Simulation summary

DFT (PBE) gives Be₁₂Cr (I4/mmm, No. 139) a net magnetization of 0.12 μB/atom. Experiment gives Be12Cr (I4/mmm) a saturation moment per atom of 0.023 μB (Mn12Th type).
DFT (PBEsol) predicts that Al₄Ni₃Pt (P4/mmm, No. 123) (under uniaxial strain of -1.5% in the [110] direction) has an electronic DOS in a window of about ±0.2 eV centered on the Fermi energy of 0.422 states/eV per atom, a strain energy of 1.664 meV/atom and a σ (uniaxial, tension positive) of -2.259 GPa.
DFT (PBE) gives BaO₄RuSr (I4mm, No. 107) (remark: doubtful: it includes the strain energy of another functional's geometry) a formation energy of -2.04 eV atom⁻¹.
PBE+D3(BJ) gives AlO₃Sc (P3m1, No. 156) (remark: without LO-TO splitting) a highest phonon wavenumber at q = 0 (without LO–TO splitting) of 790 cm^-1.
DFT-LDA gives Cd₅S₃Se₃Zn (P3m1, No. 156) (ε_biax = +0.5% in the (0001) plane) a computed smallest direct gap of 0.557 eV.
PBE0 gives In₂N₅Sc₃ (I4/mmm, No. 139) (ε_biax = -2% in the (001) plane) a computed smallest direct gap of 2.078 eV.
r2SCAN meta-GGA gives MoO₅Pb (Amm2, No. 38) a computed band gap E_g of 0.36 eV.
PET-OMat-S+D3(BJ) (machine-learned potential) predicts that lithium hexafluoromanganate(IV) (P4₂/mnm, No. 136) has a volume of 10.4 Å³/atom. Measurements on Li2MnF6 (P-3m1) find a volume of 10.44 Å³/atom (diffraction).